Computed values

compound	symmetry	case	method	remark	calculated bandgap energy [eV]	measured
Ni3SO6	R3	-	HSEsol	not the ground state	3.38	-
ZrSiC<sub>2</sub>	P6<sub>3</sub>mc	under biaxial strain of -3% in the (10-10) plane	HSE06@PBE	doubtful: the k-points may have missed a band edge, or a crossing of bands	1.66	-
Nb<sub>2</sub>MoReSeS<sub>7</sub>	-	two-dimensional crystal, strained +1.5% along both in-plane axes	DFT (PBEsol)	-	0.00	-
TiPtS<sub>4</sub>	P2/m	lattice fixed to that of ZrPtS<sub>4</sub>	hybrid DFT (HSE06)	-	1.01	-
BiNbO<sub>4</sub>	Cmmm	-	HSEsol	-	2.34	BiNbO4 (phase not stated): band gap = 2.6 eV
CoPt<sub>2</sub>NiSi<sub>2</sub>	R-3m	-	DFT (r2SCAN)	-	0.00	-
Y<sub>2</sub>InN<sub>3</sub>	P-3m1	external pressure of 15 GPa	HSE06+D3(BJ)-ATM	-	2.28	-
Ga<sub>4</sub>B<sub>3</sub>P<sub>7</sub>	Cm	-	hybrid DFT (HSE06)	-	1.38	-
PbAs<sub>2</sub>S<sub>4</sub>	Pnma	-	hybrid DFT (HSE06)	-	1.38	-
NaNbO<sub>3</sub>	P4mm	-	GW (G0W0 from PBE)	-	3.03	NaNbO3 (Pbcm): band gap = 3.4 eV (photoconductivity)
WS<sub>2</sub>	-	two-dimensional crystal	DFT (PBE)	-	1.99	-
Ga4P3N	Amm2	-	DFT (PBE)	-	0.00	-
CsTlBr3	Fm-3m	on the lattice of CsTlCl3	DFT (LDA)	-	0.00	-
AgSe<sub>2</sub>NbO<sub>7</sub>	Cmcm	-	B3LYP	-	3.12	band gap = 3.12 eV (powder, 295 K, diffuse reflectance)
CaRh2O4	Fd-3m	+4.5% uniaxial strain along [111], other dimensions held	optB88-vdW	-	1.11	-
CdHgTe<sub>2</sub>	R3m	-	DFT (LDA)	-	0.00	-